First-principles data

r²SCAN predicts that Pt2Al in Pnma, No. 62 has a heat of formation of -0.91 eV atom⁻¹. In the lab, Pt2Al (Pmma) shows a formation enthalpy of -264 kJ/mol (quoted from the de Boer 1988 and Pretorius 1991 compilations).
r²SCAN predicts that Sc2IrO6 in P42/mnm has a heat of formation of -2.38 eV atom⁻¹.
r²SCAN gives Al8N4P2SbAs in Pm, No. 6 a heat of formation of -0.64 eV atom⁻¹.
SevenNet-l3i5 (machine-learned potential) gives Ca2LaBiO6 in R-3, No. 148 a heat of formation of -2.38 eV atom⁻¹.
PET-OMat-S (machine-learned potential) gives La5Ga2 in C2/c, No. 15 (remark: doubtful: it relaxed to a cell whose proportions differ from the given one's by over 8%) a heat of formation of -0.32 eV atom⁻¹.
r²SCAN gives VMoSi in P-62m, No. 189 a heat of formation of -0.43 eV atom⁻¹.
MACE-MPA-0+D3(BJ) (machine-learned potential) predicts that Sr2Bi2O2Te3 in C2/m, No. 12 has a heat of formation of -1.48 eV atom⁻¹.
HSE06+D3(BJ) predicts that a sheet of Hf3PtS4Te4 in P2/m (1 layer) (remark: doubtful: it includes the strain energy of another functional's geometry) has a heat of formation of -0.87 eV atom⁻¹.
r2SCAN+rVV10 gives In2SiS2Se in P-1, No. 2 a heat of formation of -0.57 eV atom⁻¹.
PET-OMat-S (machine-learned potential) predicts that Ni3Co2Pt in Pm, No. 6 has a heat of formation of -0.02 eV atom⁻¹.
GGA-PBEsol predicts that LaIr2GeP in P4/nmm, No. 129 has a heat of formation of -0.93 eV atom⁻¹.
PET-OMAD-S (machine-learned potential) predicts that Sc8P4Se3S in Fmm2, No. 42 has a heat of formation of -1.74 eV atom⁻¹.
N12 gives YSc4Ir5 in P4/mmm, No. 123 (remark: doubtful: it includes the strain energy of another functional's geometry) a heat of formation of -0.90 eV atom⁻¹.
SG4 gives CaAu2AgZn2 in P-3m1, No. 164 (remark: doubtful: it includes the strain energy of another functional's geometry) a heat of formation of -0.37 eV atom⁻¹.
MACE-MPA-0 (machine-learned potential) predicts that Ca2Au3Al4Si2 in Cmmm has a heat of formation of -0.58 eV atom⁻¹.
MACE-MPA-0 (machine-learned potential) predicts that Co4NiCu in P3m1, No. 156 has a heat of formation of 0.04 eV atom⁻¹.
PET-MAD-S 1.6 (machine-learned potential) gives Os2Sb2TeS in P-1, No. 2 a heat of formation of -0.19 eV atom⁻¹.
PET-OMat-S (machine-learned potential) gives Nb6Cr2Sn in Imm2 a heat of formation of 0.03 eV atom⁻¹.
HSE predicts that Ba2PbBr3I3 in P-62m has a heat of formation of -1.82 eV atom⁻¹.
r²SCAN gives Fe2Sn3Pb in Fmm2, No. 42 a heat of formation of 0.19 eV atom⁻¹.
r2SCAN+D3(BJ) predicts that Cd2HgS2Se in Imm2, No. 44 has a heat of formation of -0.62 eV atom⁻¹.
PBEsol+D3 gives KAg3Te2 in C2/m, No. 12 (remark: doubtful: it includes the strain energy of another functional's geometry) a heat of formation of -0.29 eV atom⁻¹.
HSE gives Sc3PTe in P2_1/m, No. 11 (remark: doubtful: it includes the strain energy of another functional's geometry) a heat of formation of -1.24 eV atom⁻¹.
HSE gives MgSiO3 post-perovskite in Cmcm a heat of formation of -2.73 eV atom⁻¹. Measurements on MgSiO3 (enstatite, Pbca) find a formation enthalpy of -1548.9 kJ/mol (298 K).